Formula & Symmetry & observed & Theory & Formation energy [eV/atom] \\
\hline
GaInTe$_2$ & C2/m & - & r²SCANh & -0.47 \\
W6OsBe & Pm-3 & - & r2SCAN & 0.13 \\
Cu$_2$EuGe$_2$Li$_2$ & R$\bar{3}$m & - & PBE & -0.39 \\
InO$_3$Rh perovskite & - & - & r²SCAN+rVV10 & -1.39 \\
La6Co13Sn & I4/mcm & - & r2SCAN & -0.13 \\
Mn$_4$O$_7$ & P$\bar{1}$ & - & r²SCAN+U & -1.90 \\
As$_2$GaRbZn & I$\bar{4}$m2 & - & r2SCAN & -0.50 \\
BeF$_4$KLi & P6$_3$ & - & r²SCAN+rVV10 & -3.35 \\
Hg$_3$Rb$_2$Se$_4$ & Ibam & - & r²SCAN+rVV10 & -0.71 \\
MgSnN2 & Pmc21 & - & r²SCANh & -0.49 \\
FeScO3 & P63/mmc & - & r²SCAN+U & -2.79 \\
Cl$_3$H$_3$NP & Cm & - & r²SCAN+D4 & -0.65 \\
EuLiOs$_4$P$_4$ & P4/mmm & - & r2SCAN & -0.63 \\
Ni2MnGa & I4/mmm & Ni2MnGa (Fm-3m): formation enthalpy -119.2 kJ/mol (298 K, direct reaction calorimetry) & r2SCAN & -0.39 \\
orthorhombic perovskite rubidium niobate & - & - & r²SCAN+U & -2.79 \\
SrCaSe2 & I41/amd & - & HSE06 & -2.22 \\